According to SevenNet-l3i5 (machine-learned potential), Sc3HfSb2C2 in P3m1, #156 has an elastic constant C44 of 50.23 GPa, a Poisson's ratio (Hill average) of 0.301, a longitudinal speed of sound in a polycrystal of 5.015 km/s, a transverse speed of sound in a polycrystal of 2.674 km/s and an elastic Debye temperature of 338.8 K.
According to LDA, BaZnSn in Cmcm, #63 has a density of states within about 0.4 eV of the Fermi level of 0.356 states/eV per atom.
At the PET-OMat-S+D3(BJ) (machine-learned potential) level, AgCuAl2Te4 in I-42m shows a bulk modulus of 53 GPa.
According to GGA-PBEsol, LaCuAl5 in P4/mmm, #123 has a formation energy of -0.23 eV per atom.
At the PET-MAD-S 1.6 (machine-learned potential) level, K2NiF4-type Rb2ZnF4 in I4/mmm (remark: without LO-TO splitting) shows a highest zone-center phonon frequency of 371 cm⁻¹.
According to HSE06+BSE, Ba2AuAlO4 in P4/mmm, #123 has a median energy of the optical transitions of 7.427 eV.
At the r²SCAN+D3(BJ) level, tantalum(IV) fluoride in I4/mmm, #139 shows a lattice constant a of 4.065 Å, a density of 6.551 g/cm³, a mean distance to the nearest neighbour of 1.942 Å, a shortest distance from F to its first shell of neighbours of 1.881 Å and a longest distance from F to its first shell of neighbours of 2.032 Å.
At the GGA-PBEsol level, ordered Mg0.25Hg0.25Zn0.5Se in I-42m, #121 shows a hole mass (harmonic mean over directions) of 0.223 m_e, a shear modulus (Hill average) of 20.12 GPa, a Young's modulus (Hill average) of 53.93 GPa, an elastic constant C11 of 70.48 GPa and an elastic constant C12 of 47.47 GPa.
At the vdW-DF-C09 level, Nb2Co3NiSi4 in C222, #21 (remark: doubtful: it includes the strain energy of another functional's geometry) shows a formation energy of -0.57 eV per atom.
At the GGA-PBEsol level, AgCu2Pt in Ama2, #40 shows a volume of 13.7 Å³ per atom.
At the HSE12s level, ordered Ga0.5Al0.5BP2 in Pm, #6 shows a computed smallest direct gap of 1.343 eV.
At the SG4 level, CsInTe2 in I-4m2, #119 shows a volume of 38.9 Å³ per atom. Experiment gives CsInTe2 (C2/c) a volume of 42.56 Å³/atom (293 K, diffraction).